First-principles data

CuCo₃ [P6̄m2, No. 187]; GGA-PBE; net moment 1.18 μB/atom
LiGaMo2O8 [P-1]; r²SCAN; lattice constant a 6.718 Å; lattice constant b 7.089 Å; density 4.215 g/cm³; mean distance to the nearest neighbour 1.798 Å; shortest distance from Li to its first shell of neighbours 1.969 Å; longest distance from Li to its first shell of neighbours 2.232 Å; vs lab value: a = 6.723, b = 7.098, c = 7.258 Å (single crystal, 293 K, single-crystal diffraction, on the paper's own axes); LiGaMo2O8 (phase not stated): density 4.13 g/cm³ (single crystal)
CuAlTi₂O₆ [R3, No. 146], biaxially strained by -2.25% in the (0001) plane, cell otherwise fixed; r²SCAN (remark: doubtful: two programs disagree under PBEsol); hole mass (harmonic mean over directions) 4.077 m_e
EuPb3 [P4/mmm], +1.8% shear strain between [110] and [001]; GGA-PBEsol; net moment 0.00 μB/atom
Ge₄Si₃C [P3m1, No. 156]; SevenNet-l3i5 (machine-learned potential); energy of formation 0.32 eV/atom
HfVO4 [P21]; GGA-PBE; density of states within about 0.4 eV of the Fermi level 0.398 states/eV per atom; spin polarisation near the Fermi level 97.80 %
GeO2 [Ima2]; GLLB-SC (remark: doubtful); hole mass (harmonic mean over directions) 6.676 m_e
RuSTe [Cm, No. 8], (001) biaxial strain, ε = -2%; GGA-PBEsol; calculated band gap 0.00 eV
CuAu-I-type GaSb₀.₅As₀.₅, biaxially strained by +1% in the (001) plane, cell otherwise fixed; PET-OMat-S (machine-learned potential); energy relative to the unstrained cell 1.920 meV/atom; mean in-plane stress, positive in tension 1.112 GPa
ordered Mg₀.₇₅Zn₀.₂₅O [R3m, No. 160], (0001) biaxial strain, ε = -1%; rigid-ion Morse (force field); energy relative to the unstrained cell 2.285 meV/atom; mean in-plane stress, positive in tension -3.929 GPa
Ta₃VC₂ [P6₃/mmc, No. 194]; revTPSS; net moment 0.28 μB/atom
Na₆CS [P6̄m2, No. 187]; RPBE (remark: doubtful: it includes the strain energy of another functional's geometry); energy of formation 0.16 eV/atom
LaBi₂FeO₆ [R3, No. 146], at a pressure of 10 GPa; r²SCAN; largest spin moment on one atom 4.064 μB
hexagonal GaN, (0001) biaxial strain, ε = +3%; GGA-PBEsol; energy relative to the unstrained cell 23.77 meV/atom
Al₃BAs₄ [Cm, No. 8]; GGA-PBE; volume 21.0 Å³/atom
WIr₃O₈ [P2/m, No. 10]; WC; calculated band gap 0.00 eV